Benchmark for NH4(HF)4F (I41/a)

### Volume
| source | value | notes |
|---|---|---|
| r²SCAN+rVV10 | 9.06 Å³/atom | calculated |
| experiment | 9.95 Å³/atom | diffraction |